DFT results

Q: What does MACE-MPA-0 (machine-learned potential) give for chromium niobium nitride (CrNbN$_{2}$) (space group #123) (+1.6% uniaxial strain along [001])?
A: The atomic volume is 10.1 A^3/atom.

Task: estimate the PBE result for In$_{2}$AgZn intermetallic (space group #225).
Answer: atomic volume 22.0 A^3/atom

Task: estimate the r²SCAN result for Cu$_{2}$FCl (space group #123).
Answer: atomic volume 13.8 A^3/atom

Q: What does PET-OMat-S (machine-learned potential) give for indium gallium aluminum nitride (InGaAlN$_{3}$) (space group #44)?
A: The atomic volume is 12.7 A^3/atom.

Q: What does MACE-MPA-0 (machine-learned potential) give for lead silicide (PbSi$_{9}$) (space group #119)?
A: The atomic volume is 22.2 A^3/atom.

Task: estimate the r²SCAN result for zinc indium sulfide (ZnIn$_{2}$S$_{4}$) (space group #82).
Answer: atomic volume 24.2 A^3/atom
In experiments on ZnIn2S4 (R3m), the volume is 22.65 Å³/atom (diffraction).

Q: What does GFN1-xTB (tight binding) give for ordered Al$_{0.5}$Ga$_{0.5}$P (space group #115)?
A: The atomic volume is 21.9 A^3/atom.

Q: What does PBEsol give for PdNiSi2 (space group Pmc21) (+3% biaxial strain in the (100) plane)?
A: The atomic volume is 13.3 A^3/atom.